First-principles data

With DFT-PBEsol, we obtain for GeSb (space group Pmna, no. 53) a calculated E_g of 0.00 eV. With hybrid DFT (HSE06), we obtain for Sc2AsPO6 (space group R3m, no. 160) a calculated E_g of 4.96 eV. Calculations on WNiP2 (space group P6_3/mmc, no. 194) with DFT-PBEsol yield a calculated E_g of 0.00 eV. With DFT (r2SCAN), we obtain for GaIn3As4 (space group I4/mmm, no. 139) (+1.6% biaxial strain in the (001) plane) a calculated E_g of 0.00 eV. As measured, unstrained GaIn3As4 (alloy, F-43m) has a band gap of 0.57 eV (13 K, photoluminescence). With WC, we obtain for Hg2SrP2 (space group P-3m1, no. 164) a calculated E_g of 0.00 eV. Calculations on Ga3In2P3Sb2 (space group R3m, no. 160) with DFT (r2SCAN) yield a calculated E_g of 0.00 eV. Calculations on PbSi4O9 (space group C2) with DFT-PBEsol yield a calculated E_g of 3.49 eV. With AM05, we obtain for wolframite-type MoNiO4 (space group P2/c, no. 13) a calculated E_g of 0.18 eV. In the lab, it shows a band gap of 1.7 eV (polycrystal, 295 K, optical reflectance edge). Calculations on CuRbCs4Sb2 (space group R-3m, no. 166) with B3LYP yield a calculated E_g of 1.58 eV. With PBE0, we obtain for AlCd2AuTe4 (space group I-42m, no. 121) a calculated E_g of 1.87 eV. Calculations on In2Cu (space group P-3m1) with DFT-PBEsol yield a calculated E_g of 0.00 eV. Calculations on C8H4As2 (space group P2_1/c, no. 14) with r2SCAN+D4 yield a calculated E_g of 1.84 eV. Calculations on YGe3O6H3 (space group R3m, no. 160) with mBJ yield a calculated E_g of 3.02 eV. With evGW@r2SCAN, we obtain for C6H8B2O4 (space group P-1, no. 2) (-1.2% biaxial strain in the (010) plane) a calculated E_g of 6.47 eV. With DFT-PBEsol, we obtain for AgInBi (space group R3m) (on the lattice of AgInSb) (remark: doubtful: it relaxed to a cell whose proportions differ from the given one's by over 8%) a calculated E_g of 0.00 eV. Calculations on Al3B3N3SbP2 (space group P31m, no. 157) (+1.5% biaxial strain in the (0001) plane, other dimensions held) with GW (G₀W₀@HSE06) yield a calculated E_g of 1.70 eV.